Compound  measured  Method  Ir spin moment [μ_B]
honeycomb Li₂IrO₃  ordered moment = 0.4 μB (for Ir, 5.9 K, neutron powder diffraction)  BEEF-vdW  0.00